First-principles data

Within MVS, AgGaTe2 (Amm2) (-2.4% uniaxial strain along [010]) is found to have a N(E) within ~0.4 eV of E_F of 0.165 states/eV per atom.

C22H19NOSe (#1) was studied in PBEsol+D3, where its calculated smallest direct gap equals 2.045 eV.

Within r2SCAN+rVV10, Ge2Bi2S2Te3 (#160) is found to have an a of 4.130 Å, a lattice parameter c of 51.75 Å, a density ρ of 6.583 g/cm3, a mean NN distance of 2.829 Å, a minimum first-shell coordination distance d_min of S of 2.568 Å and a d_max from S to its first coordination shell of 2.725 Å.

Within DFT (r2SCAN), KHfCl3 (P63/mmc) is found to have an average volume per atom of 26 Å3/atom.

K2RuI6 (Fm-3m) was studied in DFT-PBEsol, where its average volume per atom equals 36 Å3/atom.

SrCuSeF (P4/nmm) was studied in PET-MAD-S 1.6 (machine-learned potential), where its average volume per atom equals 18 Å3/atom. As measured, it has a volume of 18.25 Å³/atom (diffraction).

Within r2SCAN+rVV10, quaternary Heusler CrFeCoGe (F-43m) (-0.8% biaxial strain in the (001) plane) is found to have a N(E) within ~0.2 eV of E_F of 0.514 states/eV per atom, a mean carrier speed at the Fermi energy of 1.858 10⁵ m/s, a spin polarisation of the electronic states near the Fermi level of 93.68 %, a maximum local spin moment of 2.003 μ_B, an orbital magnetic moment of the most magnetic element of -0.012 μ_B and a strain energy E_s of 0.668 meV atom⁻¹.

YPd4Cu2Cd (#166) was studied in DFT (r2SCAN), where its formation energy per atom equals -0.4 eV atom⁻¹.

AlSiO3 (#162) was studied in hybrid DFT (HSE06), where its formation energy per atom equals -2.8 eV atom⁻¹.

Within DFT-PBEsol, IrF3 (#167) is found to have a lowest zone-center optical phonon frequency (negative if imaginary) of 161.9 1/cm.

Within PBEsol+SOC, PuSn (#225) (remark: not the ground state) is found to have a N(E) within ~0.2 eV of E_F of 3.876 states/eV per atom, a maximum local spin moment of 4.553 μ_B and a magnitude of the largest atomic orbital magnetic moment of 3.192 μ_B.

Al6PAs2Sb3 (#8) was studied in DFT (LDA), where its calculated band gap equals 0.6 eV.

delafossite ScCuO2 (#166) ((11-20)-plane biaxial strain: +3%) was studied in TASK (remark: doubtful), where its m_e* equals 0.75 m0.

B4NP2As (P3m1) was studied in DFT-PBEsol, where its elastic constant C44 equals 99.74 GPa, its Voigt-Reuss-Hill Poisson ratio ν_VRH equals 0.327, its estimated Vickers hardness (empirical correlation) equals 10.43 GPa, its v_L (polycrystal) equals 8.449 km/s, its transverse acoustic velocity v_T in polycrystalline form equals 4.282 km/s and its θ_D from the mean sound velocity equals 648.5 K.

ZrIr6Al (#123) was studied in DFT (r2SCAN), where its N(E) within ~0.2 eV of E_F equals 0.807 states/eV per atom.

Within MS0, NiFe3O6 (Cmmm) (remark: not the ground state; doubtful: it includes the strain energy of another functional's geometry) is found to have a formation energy per atom of -1.4 eV atom⁻¹.

Ca4Ti3O10 (#139) was studied in DFT-PBEsol, where its m_e* equals 0.56 m0.

TiNbRh2Cu (Ama2) (on the lattice of TiNbCo2Cu) was studied in DFT (r2SCAN), where its N(E) within ~0.4 eV of E_F equals 0.663 states/eV per atom.

Within BEEF-vdW, HfNbMn3Ge4 (#42) is found to have a calculated band gap of 0.0 eV.

GaAlSbAs (#25) was studied in DFT (r2SCAN), where its photon energy at which the absorption coefficient reaches 10 μm⁻¹ equals 1.984 eV, its R(589 nm) equals 37.26 %, its refractive index n (λ = 589 nm) equals 4.030, its imaginary refractive index (589 nm) equals 0.627, its refractive index n (λ = 193 nm) equals 1.058 and its imaginary refractive index (193 nm) equals 2.530.

Within SOGGA11, delafossite AgAlO2 (R-3m) (-1.6% uniaxial strain along [1-100]) is found to have a calculated smallest direct gap of 2.858 eV.

Within hybrid DFT (HSE06), MoSn3S7Te (#156) (remark: doubtful: it includes the strain energy of another functional's geometry) is found to have a formation energy per atom of -0.3 eV atom⁻¹.

CdMnSSe (#25) was studied in TM, where its maximum local spin moment equals 4.355 μ_B.

Bi2InS4I (#12) was studied in hybrid DFT (HSE06), where its m_e* equals 0.36 m0.